DFT results

We ran PBE0 on Dy2O3 (space group P-3m1) (remark: 4f levels left out) and found that its calculated smallest direct gap is 6.67 eV. As measured, Dy2O3 (Ia-3) has a band gap of 5.0 eV.

We ran r2SCAN on CdAg2GeO4 (space group I-4) and found that its calculated band-gap energy is 0.0 eV.

We ran r2SCAN on a (10-11)-oriented surface of Al5Ag12Sr2 (space group R-3m) and found that its E_surf is 0.9 J/m^2.

We ran r²SCAN+rVV10 on BeCu2SiTe4 (space group I-4) and found that its static dielectric constant ε_0 is 12.

We ran r²SCAN+U, with HSE06's ε∞ on Ga2Fe9O12 (space group P-1) and found that its static dielectric constant ε_0 is 15.

When a (0001)-oriented surface of Nd2CF2 (space group P-3m1) is calculated with r²SCAN+rVV10, the E_surf is 0.6 J/m^2.

When beta-SrCN2 is calculated with r2SCAN, the volume per atom is 17 A^3/atom. In experiments on it, the volume is 17.12 Å³/atom (293 K, diffraction).

When a (21-30)-oriented surface of D019 Fe3Ge (space group P6_3/mmc) is calculated with r2SCAN, the E_surf is 1.7 J/m^2.

When BaCuScSe3 (space group Cmcm) is calculated with an optimally tuned hybrid with spin-orbit coupling, the calculated band-gap energy is 1.8 eV.

When Zr2ScSb (space group Cmcm) is calculated with r2SCAN, the volume per atom is 23 A^3/atom.

We ran r2SCAN on a (211)-oriented surface of MoWZr (space group Imma) and found that its E_surf is 2.9 J/m^2.

We ran HSE06 on ordered Ba0.5Ca0.5TiO3 (space group Amm2) and found that its magnetic moment is 0.0 μB/atom.

We ran r²SCAN, from the optical spectrum on ZnNi3Mg2 (space group P6_3/mmc) and found that its conduction-electron plasma energy is 4.22 eV.

We ran r2SCAN on AlAu4Cu5 (space group P-1) and found that its magnetic moment is 0.0 μB/atom.

We ran strained cells' stresses (r²SCAN+rVV10) on HgGaAlSe4 (space group I-4) and found that its P-wave modulus (AMSET input) is 70 GPa.

We ran r2SCAN on Zn2SiO4 (space group I-42d) and found that its volume per atom is 11 A^3/atom. When Zn2SiO4 (R-3) is measured, the volume is 12.42 Å³/atom (diffraction).

We ran r2SCAN on Pt3Cu3S8 (space group R-3m) and found that its formation enthalpy is -0.4 eV per atom.

When CdGeO3 ilmenite (space group R-3) is calculated with optB86b-vdW, the volume per atom is 12 A^3/atom. Experiment gives CdGeO3 (C2/c) a volume of 12.98 Å³/atom (diffraction).

When Hg2La5 (space group C2/c) is calculated with phonons alone in r²SCAN, at 300 K, the mean free path of conduction electrons at room temperature with the r2SCAN meta-GGA is 1.1 nm.

When ordered MoSe0.5S1.5 (space group P3m1) is calculated with vdW-DF-cx, the formation enthalpy is -0.9 eV per atom.

When SnCdK2O4 (space group C2) is calculated with HSE06 with spin-orbit coupling where it matters, at 300 K, the hole density-of-states effective mass (HSE06) is 2.84 m_0.

When ZrSe3 (space group P2_1/m) is calculated with HSE06, the assured HSE06 hole DOS effective mass is 0.90 m_0 and the mean intralayer hole effective mass with the HSE06 hybrid functional is 0.389 m_0.

We ran r2SCAN on Ba2NiReO6 (space group Fm-3m) (remark: the magnetic order is undecided) and found that its magnetic moment is 0.3 μB/atom. As measured, it has a saturation moment per atom of 0.1 μB.

We ran r²SCAN+rVV10 on Mg2In2Te5 (space group C2) and found that its calculated band-gap energy is 1.7 eV.